Calculated properties

ZnCuSe<sub>2</sub> (R3m, #160), (0001) in-plane biaxial strain of -2% by r2SCAN -> lattice constant a 3.837 Å, lattice constant c 19.71 Å, density 5.687 g/cm³, mean distance to the nearest neighbour 2.379 Å, shortest distance from Cu to its first shell of neighbours 2.358 Å, longest distance from Cu to its first shell of neighbours 2.396 Å
spinel Y2CdS4 (Fd-3m), +1% biaxial strain in the (001) plane, other dimensions held by PBEsol -> hole mass (harmonic mean over directions) 0.490 m_e, energy relative to the unstrained cell 2.226 meV/atom, mean in-plane stress, positive in tension 1.420 GPa
Pt2Si3 (P63/mmc), +2% uniaxial strain along [1-100], other dimensions held by PET-OMat-S (machine-learned potential) -> energy relative to the unstrained cell 4.126 meV/atom, uniaxial stress, positive in tension 3.938 GPa
cubic perovskite CeBaO<sub>3</sub> by PBEsol -> volume 17.3 Å³ per atom [experiment: CeBaO3 (Pnma): volume 17.02 Å³/atom (298 K, diffraction)]
PbZrSr<sub>2</sub>O<sub>6</sub> (P4/mmm, #123) by MACE-MPA-0+D3(BJ) (machine-learned potential) -> elastic constant C44 58.06 GPa, Poisson's ratio (Hill average) 0.276, longitudinal speed of sound in a polycrystal 6.075 km/s, transverse speed of sound in a polycrystal 3.380 km/s, elastic Debye temperature 454.6 K
VLaO<sub>3</sub> (Pm-3m, #221) by r2SCAN (remark: doubtful) -> net moment 0.40 μB per atom
B20 NiSi, +1% [001] uniaxial strain by PET-OMat-S (machine-learned potential) -> energy relative to the unstrained cell 0.338 meV/atom, uniaxial stress, positive in tension 0.843 GPa
Sc<sub>2</sub>Te<sub>3</sub>, atomically thin sheet, +2% uniaxial strain along the shortest lattice vector, other dimensions fixed by PBE -> computed band gap 0.64 eV